{"formula": "FeCoPt2", "sg": "Fm-3m", "xc": "GGA-PBE", "remark": "not the ground state", "magnetization M [Bohr magnetons per atom]": 1.40}
{"formula": "PtNiGe₂", "sg": "P2₁/m", "case": "+1.5% biaxial strain in the (001) plane", "xc": "PW91", "DOS near E_F (about ±0.2 eV) [states/eV per atom]": 0.333}
{"formula": "Rb₂Cs₂PBr", "sg": "R3̄m", "xc": "PET-MAD-S 1.6 (machine-learned potential)", "second-order elastic constant C44 [GPa]": 4.28, "Poisson's ratio (Hill)": 0.315, "longitudinal sound speed in the polycrystalline material [km s⁻¹]": 2.124, "v_t (polycrystal) [km s⁻¹]": 1.105, "θ_D from the mean sound velocity [K]": 100.5}
{"formula": "ordered Si₁.₅Ge₀.₅C", "sg": "Imm2", "case": "-2% biaxial strain in the (001) plane", "xc": "GGA-PBE", "volume per atom [Å3/atom]": 13.1}
{"formula": "double perovskite Cs₂NaLaCl₆", "xc": "GGA-PBE", "formation energy from the elements [eV atom⁻¹]": -2.21, "experiment": "formation enthalpy = -2391 kJ/mol (ideal cryolite (elpasolite), cubic, single crystal, 298 K, solution calorimetry with thermochemical cycle)"}
{"formula": "Sr₄AlSbO₈", "sg": "C2/m", "xc": "GGA-PBE", "formation energy from the elements [eV atom⁻¹]": -2.56}
{"formula": "AlB₂N₃", "sg": "C2/m", "xc": "HSE06@PBE", "calculated lowest direct band-gap energy E_dir [eV]": 4.438}
{"formula": "CoPtPdAg", "sg": "Pmmm", "xc": "PET-OMat-S (machine-learned potential)", "remark": "without LO-TO splitting", "highest phonon wavenumber at q = 0 (without LO–TO splitting) [1/cm]": 209}
{"formula": "CuVSSe", "sg": "Pmm2", "case": "+1% biaxial strain in the (001) plane", "xc": "GGA-PBEsol", "calculated band-gap energy [eV]": 0.00}
{"formula": "Ge2Si", "sg": "Pmn21", "case": "-1.5% uniaxial strain along [001]", "xc": "HSE", "remark": "doubtful: the step to a band edge, which was taken from another method's bands, may not hold here", "calculated lowest direct band-gap energy E_dir [eV]": 0.927}
{"formula": "ZrTaCSi", "sg": "R3m", "case": "at 16 GPa", "xc": "r²SCAN", "DOS near E_F (about ±0.2 eV) [states/eV per atom]": 0.602, "average v_F [10⁵ m/s]": 4.295}
{"formula": "Rb2TeCl3Br3", "sg": "R3m", "case": "+1.5% uniaxial strain along [11-20]", "xc": "GGA-PBEsol", "volume per atom [Å3/atom]": 32.3}
{"formula": "Sc₂In₃AlN₆", "sg": "Amm2", "case": "+3% uniaxial strain along [010]", "xc": "GGA-PBEsol", "lattice parameter a [Å]": 4.497, "b lattice parameter [Å]": 4.689, "c-axis length [Å]": 13.31, "D_calc [g cm⁻³]": 6.454, "⟨d_NN⟩ [Å]": 2.154, "minimum first-shell coordination distance d_min of In [Å]": 2.211}
{"formula": "VNbSe4", "sg": "P-6m2", "xc": "PBE+D3(BJ)", "formation energy from the elements [eV atom⁻¹]": -0.76}
{"formula": "GeSSe", "case": "2D form, +1.6% biaxial strain in its plane", "xc": "RPBE+D3", "remark": "doubtful", "VBM depth below vacuum [eV]": 5.78}
{"formula": "InGa₄N₃Sb₂", "sg": "Cm", "xc": "GGA-PBEsol", "avg. NN distance at the N site (4 neighbors) [Å]": 2.011}